Calculations on tetragonal LiTmHfSe4 (space group P4_122, no. 91) with r²SCAN+rVV10 yield a volume per atom of 25.1 Å^3/atom.
With HSE06+D3, we obtain for tetragonal PbF3 (space group P4_2/mcm, no. 132) a volume per atom of 15.8 Å^3/atom.
Calculations on monoclinic Cr5Se8 (space group C2/m, no. 12) with DFT-r2SCAN yield a volume per atom of 21.6 Å^3/atom.
Calculations on Lu2HfO5 (space group Pnma) with r²SCAN, harmonic yield a r2SCAN-calculated lowest optical vibrational frequency at Γ (minus sign for imaginary modes) of 48 cm^-1, a r2SCAN wavenumber of the highest optical mode at Γ excluding the non-analytical term of 784 cm^-1, a r2SCAN minimum phonon frequency ω_min over cell-doubling modes (< 0 if imaginary) of 28 cm^-1, a r²SCAN minimum phonon frequency (negative if imaginary, otherwise set to 0) of 0 cm^-1, a maximum phonon frequency (r2SCAN) of 876 cm^-1 and an average phonon frequency ⟨ω⟩ calculated with r2SCAN of 320 cm^-1.
Calculations on PbTi3O7 (space group R-3) with DFT-r2SCAN yield a volume per atom of 13.9 Å^3/atom.
Calculations on tetragonal NaLiGa2Te4 (space group I-4, no. 82) with r²SCAN+rVV10 yield a volume per atom of 31.7 Å^3/atom.
With r²SCAN+rVV10, we obtain for cubic disodium molybdate a volume per atom of 13.1 Å^3/atom. Measurements on it find a volume of 13.50 Å³/atom (298 K, diffraction).
Calculations on the (110) face of orthorhombic Hf2TaO2N3 (space group Cmcm, no. 63) with DFT-r2SCAN yield an ionization potential (IP) of 5.78 eV.
With DFT-r2SCAN, we obtain for tetragonal Cs2NaYBr6 (space group I4/m, no. 87) an enthalpy of formation of -2.11 eV/atom.
With DFT-r2SCAN, we obtain for triclinic BiAs3O6 (space group P-1, no. 2) a magnetic moment per atom of 0.00 μB/atom.
With r²SCAN+rVV10, we obtain for orthorhombic CaY2HfSe6 (space group Pmn2_1, no. 31) an elastic shear modulus of 39 GPa and an elastic modulus of 99 GPa.
With DFT-r2SCAN, we obtain for hexagonal TiNbN2 (space group P6_3/mmc, no. 194) a mass per unit volume of 6.94 g/cm³, a cohesive energy of the solid of 6.77 eV/atom and a total density of states (TDOS) at EF of 0.599 per eV per atom.
Calculations on defect chalcopyrite zinc gallium telluride (space group I-4, no. 82) with r²SCAN+rVV10 yield a calculated smallest valence-to-conduction band separation at the same k-point of 1.58 eV. Measurements on it find a band gap of 1.35 eV (defect chalcopyrite, 298 K, structure assignment uncertain).
With DFT-r2SCAN, we obtain for the (100) surface of MgZn2F6 (space group P42/mnm) a surface energy per unit area of 0.72 J m-2.
With r²SCANh, we obtain for triclinic Zn16Si16PN31 (space group P1, no. 1) an enthalpy of formation of -0.94 eV/atom.
Calculations on monoclinic LiAg3O4 (space group P2_1/c, no. 14) with DFT-r2SCAN yield an enthalpy of formation of -0.51 eV/atom.
With DFT-r2SCAN, we obtain for tetragonal KPd4Se2Br4 (space group P-42m, no. 111) a bulk modulus B of 30 GPa.
With r²SCAN+U, we obtain for the (10-10) face of rhombohedral MgNiScTaO6 (space group R3, no. 146) (against: GaAs) (remark: a learned potential puts a cut that couldn't be used 0.26 J/m² lower) an ionization potential (semilocal DFT) of 6.78 eV and a χ (semilocal DFT) of 2.71 eV.
Calculations on rhombohedral V14Mo14PoO76 (space group R3, no. 146) with r²SCAN+rVV10 yield an enthalpy of formation of -2.15 eV/atom.
Calculations on SnTe (space group R3m) with QSGW yield a calculated electronic band gap of 0.45 eV. Experiment gives SnTe (phase not stated) a band gap of 0.3 eV (8e+20 carriers per cm³, 4.2 K, p-type, tunnelling).
Calculations on Ba4La2Fe3CrO12F2 (space group Pmma) with r²SCAN+U yield a magnetic moment per atom of 0.00 μB/atom.
Calculations on triclinic Al15Ti8IrO40 (space group P1, no. 1) with DFT-HSE06 yield a volume per atom of 10.2 Å^3/atom.
Calculations on the (02-21) face of rhombohedral Zr2Fe3Co (space group R-3m, no. 166) with DFT-r2SCAN yield a work function of 4.07 eV.
Calculations on tetragonal LaPd5CuSn (space group P4/mmm, no. 123) with DFT-r2SCAN yield an elastic shear modulus of 46 GPa and an elastic modulus of 123 GPa.
Calculations on monoclinic CuIrTe4 (space group P2/m, no. 10) with r²SCAN+rVV10 yield an elastic shear modulus of 32 GPa and an elastic modulus of 84 GPa.
Calculations on monoclinic SrCa3CdO5 (space group Cm, no. 8) with DFT-r2SCAN yield a bulk modulus B of 114 GPa.
With DFT-r2SCAN, we obtain for FeNiAl2 (space group R-3m) a volume per atom of 11.8 Å^3/atom.
Calculations on triclinic Mg3Zn8AlTe12 (space group P1, no. 1) with HSEsol yield a magnetic moment per atom of 0.00 μB/atom.
With r²SCAN+rVV10, we obtain for monoclinic Na2ScSbTe4 (space group P2/m, no. 10) a magnetic moment per atom of 0.00 μB/atom.
With DFT-r2SCAN, we obtain for triclinic Li3Zn2Be2Al3S10 (space group P1, no. 1) a STH binding energy of 0.15 eV and a self-trapped hole level depth of 1.03 eV.
Calculations on hexagonal Mg3ScN3 (space group P6_3/mmc, no. 194) with DFT-HSE06 yield a calculated smallest valence-to-conduction band separation at the same k-point of 3.49 eV.
With r²SCAN+rVV10, we obtain for orthorhombic Mg2In12Sn10PTe23 (space group Imm2, no. 44) a volume per atom of 29.8 Å^3/atom.